Simulation summary

WFe7 (Im-3m), [110], [001] shear strain component = +2.25% by LDA → D(E) averaged from about 0.2 eV below to about 0.2 eV above E_F 0.651 states/eV per atom, spin polarization around the Fermi energy 3.27 %, highest spin magnetic moment among all atomic sites 2.307 μ_B, strain energy per atom 2.716 meV atom⁻¹, shear stress 3.451 GPa
SnMo3S8 (Pmm2) by SCAN → D(E) averaged from about 0.4 eV below to about 0.4 eV above E_F 0.195 states/eV per atom
VPdNi (Imm2) by PET-OMat-S (machine-learned potential) → arithmetic mean of the Voigt and Reuss shear moduli 69.19 GPa, Hill Young's modulus E_H 185.1 GPa, Poisson's ratio (Voigt–Reuss–Hill average) 0.338, longitudinal sound speed in the polycrystalline material 5.536 km s⁻¹, aggregate shear-wave velocity V_S 2.741 km s⁻¹, Debye characteristic temperature from elastic data 389.7 K
Zr2SrBaO6 (Amm2), ε_biax = -1% in the (001) plane by PBEsol → length of lattice vector a 8.234 Å, length of lattice vector b 5.825 Å, unit cell dimension c 5.945 Å, ρ 5.864 g/cm^3, average nearest-neighbor distance ⟨d_NN⟩ 2.199 Å, shortest center-to-vertex distance in the O coordination polyhedron 2.039 Å
Al4Te2SeS (P3m1) by PBE0@PBE → calculated lowest direct bandgap 2.593 eV
WNbSe3S, 2D form, +3.2% equibiaxial in-plane strain by GFN1-xTB (tight binding) → D(E) averaged from about 0.2 eV below to about 0.2 eV above E_F 0.833 states/eV per atom, strain energy per atom 16.23 meV atom⁻¹, mean normal membrane stress (tension positive) 2.397 N/m
Ga3Y (Pm-3m), cell parameters taken from YAl3 by r2SCAN → D(E) averaged from about 0.2 eV below to about 0.2 eV above E_F 0.414 states/eV per atom, arithmetic mean of the Voigt and Reuss shear moduli 42.56 GPa, Hill Young's modulus E_H 107.1 GPa, C11 133.7 GPa, C12 44.11 GPa, C44 41.13 GPa
In2SbAs (P-4m2) by PBE0 → calculated electronic band gap 0.74 eV; vs observed: InAs0.50Sb0.50 (alloy, zinc blende, F-43m): band gap 0.11 eV (film, 5 K, magneto-infrared transmission)
BiPd (P63/mmc) by PBEsol → resistivity–mean free path product in the basal plane 9.473 10⁻¹⁶ Ω m², ρ × λ parallel to the c axis 10.90 10⁻¹⁶ Ω m²
Al2GaInSe6 (Cm) by PBE → calculated electronic band gap 1.44 eV
ZnMnTe2 (Cm) by PBEsol → highest spin magnetic moment among all atomic sites 3.946 μ_B
SnAu4SiSb4 (Amm2) by PBEsol → V/N 23.4 Å3/atom